Computed values

MgAl<sub>2</sub>CGe (P3m1, no. 156), pressure: 1.5 GPa; r²SCAN; volume: 15.1 Å³/atom
Ge<sub>2</sub>Bi<sub>2</sub>SeTe<sub>4</sub> (Cm, no. 8), +1% equibiaxial strain in (001); GGA-PBEsol; volume: 30.8 Å³/atom
Cd3PBi (Cmme), at 0.5 GPa; SevenNet-0 (machine-learned potential) (remark: doubtful: it relaxed to a cell whose proportions differ from the given one's by over 8%); volume: 26.7 Å³/atom
K<sub>2</sub>GeF<sub>6</sub> (P-3m1, no. 164), -0.75% [0001] uniaxial strain; PET-OMAD-S (machine-learned potential); volume: 14.2 Å³/atom; vs lab value: unstrained K2GeF6 (P-3m1): volume = 14.13 Å³/atom (diffraction)
cuprite (Cu<sub>2</sub>O), +0.8% equibiaxial strain in (001); GGA-PBEsol; volume: 12.8 Å³/atom; vs lab value: unstrained Cu2O (Pn-3m): volume = 12.96 Å³/atom (diffraction)
MgEuLaCu<sub>11</sub> (Pmc2<sub>1</sub>, no. 26); PBE+U; volume: 15.9 Å³/atom
Na<sub>3</sub>InF<sub>6</sub> (Fm-3m, no. 225); MACE-MPA-0+D3(BJ) (machine-learned potential); volume: 15.5 Å³/atom
LiInSe2 (I4/mcm); PET-OMAD-S (machine-learned potential); volume: 22.7 Å³/atom